C50H60N4S2 (P-1): theory against experiment

### Volume
| source | value | notes |
|---|---|---|
| r²SCAN+D3(BJ) | 9.028 Å³/atom | calculated |
| PET-OMat-S+D3(BJ) (machine-learned potential) | 9.123 Å³/atom | calculated |
| experiment | 9.71 Å³/atom | 293 K, diffraction |